Computed values

We ran HSE06 on neutral Nᵢ in TiMoAl₆ (P4/mmm, tetragonal) (32-site supercell, all Δμ = 0 relative to the elemental phases) (remark: doubtful: it includes the strain energy of another functional's geometry) and found that its formation energy is -0.04 eV.
We ran LDA on RuIr₅ (P4/mmm, tetragonal) and found that its density of states within about 0.2 eV of the Fermi level is 0.919 states/eV per atom.
We ran PBEsol on PtSbSe (P3m1, trigonal) and found that its elastic Debye temperature is 153.4 K.
We ran PBEsol on Pb_Sn in Hf₂SnS₃Se₃ (P3m1, trigonal) (1/4 substitution) (remark: doubtful: it includes the strain energy of another functional's geometry) and found that its substitution energy is 1.03 eV.
We ran B1WC on neutral V_Al in CaGaAlS₄ (Cmcm, orthorhombic) (56 atoms per supercell) (remark: doubtful) and found that its computed widest gap near the Fermi level is 0.810 eV and its computed gap between filled and empty levels is 0.810 eV.
When the (112̄0) In₄GaAsSb₄ surface (R3m, rhombohedral) (slab thickness = 9.0 Å) is calculated with r²SCAN, the electron affinity is 3.86 eV.
We ran r2SCAN+D3(BJ) on Zr₄O₄TeS₃ (Cm, monoclinic) (remark: doubtful: the gap is so narrow that the bands may be inverted) and found that its electron effective mass is 0.98 electron masses.
We ran HSE06 on Zn4Ga6Al5In (C2/m) (remark: doubtful: it includes the strain energy of another functional's geometry) and found that its formation energy is 0.09 eV per atom.
When the (001) surface of GdS2 (P21/c) (15.5 Å film) is calculated with r²SCAN, the magnetic moment is 2.33 μB per atom.
When a neutral Ga-on-Se antisite (next to 2 Ga and 2 In) in In3Ga3Se8 (R-3m) (28-atom cell, from the pure elements) is calculated with PBEsol, the formation energy is 1.14 eV.
When neutral Se_In (5-fold site) in In₃Se₂ (Fdd2, orthorhombic) (30 atoms per supercell) is calculated with HISS, the density of states within about 0.4 eV of the Fermi level is 0.186 states/eV per atom.
We ran HSE06 on the (010) AgOF surface (C2/m, monoclinic) (slab thickness = 4.8 Å) and found that its computed band gap is 0.70 eV.
We ran r²SCAN on Y₆N₅F (C2/m, monoclinic) and found that its lattice constant a is 6.007 Å, its lattice constant b is 10.39 Å, its lattice constant c is 5.996 Å, its density is 5.860 g/cm³, its mean distance to the nearest neighbour is 2.369 Å and its β of the conventional cell is 109.6 °.
We ran r²SCAN on TaMoN (P4/nmm, tetragonal) and found that its volume is 12.4 Å³ per atom. In the lab, TaMoN (P4/nmm) shows a volume of 12.34 Å³/atom (diffraction).
When neutral P_Sb (site 4 of 5) in In₃Ga₃PSb₅ (Cm, monoclinic) (36 atoms per supercell) is calculated with HSE06, the computed widest gap near the Fermi level is 0.456 eV and the computed gap between filled and empty levels is 0.456 eV.
When In_Sn (site 1 of 2) in PbSn₃Te₄ (Cmmm, orthorhombic) (1/12 substitution) is calculated with r2SCAN+rVV10 (remark: doubtful: it includes the strain energy of another functional's geometry), the substitution energy is -0.03 eV.
When FrCsAu₆Se₄ (C2/m, monoclinic) is calculated with r²SCAN, the mean distance from Fr to its 18 nearest neighbours is 4.081 Å and the mean distance from Cs to its 18 nearest neighbours is 4.071 Å.
When In_Au (12-fold site) in Sr₂Pd₅Au₅ (Pmmm, orthorhombic) (1/10 substitution) is calculated with r²SCAN, the substitution energy is -0.48 eV.
When the (112̄0) KScO₂ surface (P6₃/mmc, hexagonal) (slab thickness = 4.8 Å) is calculated with PBEsol, the computed band gap is 2.19 eV.
When La₆Ni₄N₆SbP₃ (Amm2, orthorhombic) is calculated with PBEsol, the formation energy is -1.19 eV per atom.
We ran HSE06 on I_Se (site 1 of 2) in BaGa₂Se₄ (Cccm, orthorhombic) (1/16 substitution) and found that its computed widest gap near the Fermi level is 2.280 eV and its computed gap between filled and empty levels is 0.000 eV.
We ran HSE06 on RbLiSnBrCl₅ (P1, triclinic) and found that its density is 2.750 g/cm³, its mean distance to the nearest neighbour is 2.572 Å, its lattice constant a is 6.555 Å, its lattice constant b is 6.664 Å, its lattice constant c is 7.416 Å and its mean distance from Cl to its 2 nearest neighbours is 2.512 Å.
We ran PBEsol on the (112̄0) La₂ZnCrO₆ surface (R3̄, rhombohedral) (slab thickness = 8.3 Å) and found that its largest spin moment on one atom is 1.978 μB.
We ran HSE06 on LaAuGa₂ (R3̄m, rhombohedral) and found that its density of states within about 0.4 eV of the Fermi level is 0.378 states/eV per atom.
We ran PET-OMat-S (machine-learned potential) on neutral V_Cu in Cu₃AsS₄ (P4̄3m, cubic) (32-site supercell, all Δμ = 0 relative to the elemental phases) and found that its formation energy is 0.73 eV.
We ran r²SCAN on the (100) BaGaSbF surface (P4/nmm, tetragonal) (slab thickness = 7.2 Å) and found that its surface energy is 0.42 J/m².
We ran r²SCAN on neutral Sn_Au in NiAuSn₄ (P4/mmm, tetragonal) (24-site supercell, all Δμ = 0 relative to the elemental phases) and found that its formation energy is 1.44 eV.
When Ca₂Pd₃AuGa₄ (P4̄m2, tetragonal) is calculated with MS-B86bl, the density of states within about 0.4 eV of the Fermi level is 0.505 states/eV per atom.
When the (10-10) surface of FePt5 (P-62m) (4.1 Å film) is calculated with PBEsol (remark: doubtful), the spin polarisation near the Fermi level is -23.07 %.
When N_S (site 1 of 3) in HfSnS₃Se (P1̄, triclinic) (1/12 substitution) is calculated with r2SCAN+D3(BJ), the lattice constant a is 3.657 Å, the lattice constant b is 6.333 Å, the lattice constant c is 12.53 Å, the mean distance from the doped site to its 3 nearest neighbours is 2.217 Å and the change in volume per atom is -1.461 %.
When Pd2Si (P4/nmm) is calculated with LDA, the computed band gap is 0.00 eV. In the lab, Pd2Si (P-62m) shows a band gap of 0 eV (a metal, no gap).
When Rb₄KNaAs₂ (P6̄m2, hexagonal) is calculated with HSE06, the formation energy is -0.34 eV per atom.